First-principles data

1. zinc orthovanadate in Cmce, orthorhombic: r2SCAN meta-GGA bulk modulus B0 131 GPa [observed: bulk modulus = 115 GPa (powder, high-pressure XRD to 15 GPa)]
2. SiPF7 (100) in P213, cubic: r2SCAN+rVV10 specific surface energy 0.11 J/m2
3. Au2Li4Te3 in P-3m1, trigonal: r2SCAN+D4 formation energy per atom -0.72 eV/atom
4. Mo4La5O16 in P1, triclinic: r2SCAN+U, quasi-harmonic to first order average linear thermal expansion coefficient at 300 K (r2SCAN+U) 8.2 ×10⁻⁶ K⁻¹, average linear CTE (300–1000 K, r2SCAN+U) 9.2 ×10⁻⁶ K⁻¹, Grüneisen γ (r²SCAN+U, 300 K) 1.30, product of volumetric thermal expansion coefficient and isothermal bulk modulus at 300 K (r2SCAN+U) 3.21 MPa/K
5. lithium monosilicide in I41/a, tetragonal: r2SCAN meta-GGA calculated band-gap energy 0.00 eV
6. Al38CdTiSb40 in R3m, rhombohedral: r2SCAN+rVV10 formation energy per atom -0.21 eV/atom
7. Nb2Ta2Cu2O11 in C2/c, monoclinic: r2SCAN+U shear modulus of elasticity 69 GPa, Young's modulus E 183 GPa
8. Cu2AgRbCl4 in I222, orthorhombic: HSEsol static k value 6.1
9. half-Heusler ScPtSb in F-43m: strained cells' levels (r2SCAN, without spin-orbit coupling) deformation potential E_def of the valence band 1.9 eV
10. InMg2SbTe2 (11-20) in P3m1, trigonal: r2SCAN+rVV10 IP 5.37 eV
11. Al15Mn2C8 in P2/c, monoclinic: r2SCAN meta-GGA mean atomic volume 12.5 Å^3/atom
12. Nb4Zr4AgBa4K3O24 in P-43m, cubic: r2SCAN meta-GGA net magnetization 0.00 μB/atom